First-principles data

## Pt5AgP in P4/mmm, (001) surface
r2SCAN+rVV10 results
specific surface energy: 1.6 J m⁻²

## SiC: 4H-SiC with 1 C, 1 O and 1 P added, in charge state −1, structure 0bc8b8
Our DFT code (PBEsol) results
E − E_start: -6.46 eV

## GaAlN2 in No. 160
HSE06+D3 results
atomic volume: 11 Å3/atom

## Si: silicon with 1 C and 2 In added, and 2 Si removed, structure 103e9d
Our DFT code (PBEsol) results
E − E_start: -0.03 eV

## LiTa2CS2 in P-3m1, face: (0 0 1)
r2SCAN, with faces that PET-OMat relaxed and DFT didn't results
formation energy of a 5 nm nanoparticle (slabs relaxed with an MLIP only): -1.089 eV per atom

## 10 µm zinc-blende AlGaN2 layer doped at 1×10¹⁶ cm⁻³
PBE bands corrected to HSE06 with PBE electron-phonon scattering, in energy-diffusion and device equations results
reverse breakdown voltage: 1990 V
critical field E_c: 3.03 MV/cm

## CsAcTe2 in R-3m
r2SCAN+rVV10 results
atomic volume: 46 Å3/atom

## CeNiBC in P4/nmm
r2SCAN meta-GGA results
remark: the magnetic order is undecided
maximum local magnetic moment: 0.20 μ_B
net magnetization: 0.08 T
Fermi-level spin polarization magnitude: 43 %
energy of the lowest non-ferromagnetic order relative to the ferromagnetic state: 1 meV per magnetic atom

## Tl3NbS4 in I-43m, (110) surface
band alignment in G0W0 (on r2SCAN's bands) results
ionization energy (G0W0): 6.32 eV
electron affinity χ at the G_0W_0 level: 2.84 eV

## Ni2FeSe4 in No. 12
r2SCAN meta-GGA results
calculated band gap E_g: 0.0 eV
experimental value: band gap 0 eV (metallic, no gap)

## TbNiC2 in No. 38
r2SCAN meta-GGA results
formation energy: -0.4 eV per atom

## Re2RuOs2 in P63/mmc
r2SCAN meta-GGA results
formation energy: -0.1 eV per atom

## defect stannite HgGa2S4 (1 0 0) surface
HSE06, with the vacuum from r2SCAN+rVV10 results
HSE06 ionisation potential (IP): 6.98 eV
electron affinity (EA) from the HSE06 hybrid functional: 4.42 eV

## 4H-GaN with a thickness of 10 µm and a doping density of 2 × 10^15 cm^-3
VASP (PBE) results
reverse breakdown voltage: 1690 V
base-10 logarithm of the tunnel current density at breakdown: -0.848 A/cm²
electron v_d at breakdown: 1.03 10⁷ cm/s
hole impact ionization threshold energy: 2.98 eV

## LaNiGe3 in No. 107
DFT-LDA results
calculated band gap E_g: 0.0 eV

## SnClF in P4/nmm
r2SCAN meta-GGA results
formation energy: -1.7 eV per atom